{"compound": "tetragonal TlInSe2", "space_group": "I4/mcm", "lab value": "volume 27.77 Å³/atom (diffraction)", "method": "vdW-DF2", "V/N [Å³ per atom]": 32.8}
{"compound": "Re3B", "space_group": "Cmcm", "method": "rev-vdW-DF2", "ΔEf [eV atom⁻¹]": -0.20}
{"compound": "chalcopyrite silver gallium sulfide", "space_group": "I-42d", "lab value": "Debye temperature 255 K (single crystal)", "method": "HSE06", "Debye temperature [K]": 265}
{"compound": "alpha-bismuth triborate", "method": "PBE+D3", "elastic modulus C33 [GPa]": 123, "elastic modulus C44 [GPa]": 14.1, "elastic modulus C66 [GPa]": 69.4}